Be2AsBr (I-42d) by HSE06 hybrid DFT → theoretical smallest direct gap 3.12 eV
Ge$_3$Mo$_2$O$_{12}$ (P2$_1$/c) by HSE06 hybrid DFT → theoretical smallest direct gap 2.41 eV, theoretical band gap including spin-orbit coupling 2.41 eV
Al$_2$SiB$_2$ (P6$_3$cm) by HSE06 hybrid DFT → theoretical smallest direct gap 1.05 eV
HfGeO$_4$ (P2$_1$/c) by HSE06 hybrid DFT → theoretical smallest direct gap 5.31 eV
Li$_2$CaMg$_4$Al$_2$N$_6$ (P$\bar{1}$) by HSE06 hybrid DFT → theoretical smallest direct gap 3.50 eV
Si$_2$TeO$_7$ (Pa$\bar{3}$) by HSE06 hybrid DFT → theoretical smallest direct gap 4.87 eV
spinel CdSc$_2$Se$_4$ by HSE06 hybrid DFT → theoretical smallest direct gap 1.35 eV, theoretical band gap including spin-orbit coupling 1.20 eV
BaSnS$_2$ (P2$_1$/c) by HSE06+D3 → theoretical smallest direct gap 2.22 eV, theoretical band gap including spin-orbit coupling 2.08 eV, density 4.70 g cm⁻³, formation energy ΔE$_{cp}$ relative to the most competing phases 88 meV per atom [lab value: band gap 2.4 eV (monoclinic), density 4.65 g/cm³ (monoclinic, calculated from X-ray cell)]
GeSi$_2$N$_4$ (R$\bar{3}$) by HSE06 hybrid DFT → theoretical smallest direct gap 5.46 eV
BaI$_2$ (Pnnm) by HSE06 hybrid DFT → theoretical smallest direct gap 5.00 eV, density 3.90 g cm⁻³ [lab value: BaI2 (orthorhombic, Pnma): density 5.15 g/cm³ (298 K)]
TiSn$_2$O$_4$ (P4$_2$/mbc) by HSE06 hybrid DFT → theoretical smallest direct gap 2.00 eV, theoretical band gap including spin-orbit coupling 1.95 eV [lab value: optical gap 1.5 eV (roughly, the onset of the photovoltage, at an unstated temperature, by surface photovoltage spectroscopy, on a powder)]
BaHfS$_3$ (Pnma) by HSE06 hybrid DFT → theoretical smallest direct gap 2.03 eV, theoretical band gap including spin-orbit coupling 1.93 eV
HfZrO$_4$ (P2/c) by HSE06 hybrid DFT → theoretical smallest direct gap 6.13 eV
byströmite (MgSb$_2$O$_6$) by HSE06 hybrid DFT → theoretical smallest direct gap 3.20 eV, theoretical band gap including spin-orbit coupling 3.21 eV [lab value: optical gap 4.3 eV (powder, optical), band gap 4.05 eV (powder, UV-vis diffuse reflectance)]
ZrTe$_2$ (Pnma) by HSE06 hybrid DFT → theoretical smallest direct gap 0.82 eV, theoretical band gap including spin-orbit coupling 0.52 eV
triclinic Mg$_2$V$_2$O$_7$ by HSE06 hybrid DFT → theoretical smallest direct gap 4.34 eV